First-principles data

Within GGA-PBE, GeSc (Cmcm, orthorhombic) (+0.5% equibiaxial strain in (100)) is found to have an electronic DOS in a window of about ±0.2 eV centered on the Fermi energy of 0.510 states/eV per atom and an average vF of 4.373 10⁵ m/s. A sheet of WS2 was studied in HSE, where its calculated minimum direct band gap equals 2.281 eV. Within SCAN, B2CoFe (P21/m, monoclinic) (remark: doubtful: it includes the strain energy of another functional's geometry) is found to have a formation enthalpy of -0.27 eV/atom. Within PBEsol0, As2B5P2Sb (I-4m2, tetragonal) is found to have a calculated E_gap of 1.66 eV. Within r²SCAN, AgC2FeO6 (R-3, rhombohedral) (remark: not the ground state; doubtful) is found to have a directionally averaged hole effective mass (harmonic mean) of 1.194 m_e. Within GGA-PBEsol, Li7O6Ta (R3, rhombohedral) (uniaxially strained by -0.75% along [1-100]) is found to have a strain averaged over the two transverse directions of 0.209 %. Within SCAN, CsNaSe (F-43m, cubic) is found to have an electron band mass of 0.32 m_e. Within GGA-PBE, S4Se3Zn7 (R3m, rhombohedral) (-0.75% equibiaxial strain in (0001)) is found to have a calculated minimum direct band gap of 1.268 eV. Ga2AlAs3 (P3m1) (+3% biaxial strain in the (0001) plane, other dimensions held) was studied in PET-OMAD-S+D3(BJ) (machine-learned potential), where its minimum optical phonon frequency ω_min at the Γ point (imaginary modes negative) equals 53.96 cm-1. Experiment gives unstrained HSi (P-3m1) a = 3.83, c = 5.4 Å (diffraction). Within r2SCAN+D3(BJ), HSi (P-3m1, trigonal) (-2% equibiaxial strain in (0001)) is found to have a length of lattice vector a of 3.783 Å, a calculated density of 1.549 g/cc, a mean nearest-neighbor separation of 1.487 Å, a minimum first-shell distance around H of 1.487 Å and a maximum first-shell bond length around hydrogen of 1.487 Å. In the lab, CuI (F-43m) shows an electron mass of 0.3 m_e (from emission band temperature shift, exciton-electron collision emission). marshite (CuI) was studied in GGA-PBEsol, where its electron band mass equals 0.14 m_e. Ba3In2O3Te3 (Imm2, orthorhombic) was studied in PBEsol0, where its calculated minimum direct band gap equals 0.790 eV. Within PBEsol0, Na2Au2TeSe (P4mm) (at 1.5 GPa) (remark: doubtful: the k-mesh, or the interpolation on it, may be too coarse) is found to have a calculated minimum direct band gap of 0.675 eV. Within MACE-MPA-0 (machine-learned potential), KLaO6Zr2 (P4/mmm, tetragonal) (remark: without LO-TO splitting) is found to have an ω_max(Γ) of 761 cm-1. TiSiO4 (Cmmm) was studied in GGA-PBE, where its shear sound speed (polycrystalline) equals 5.910 km s⁻¹ and its Debye temperature ΘD from the average sound velocity equals 926.3 K. Within GGA-PBE, 2H-AuAlO2 (P63/mmc) is found to have a calculated minimum direct band gap of 1.884 eV.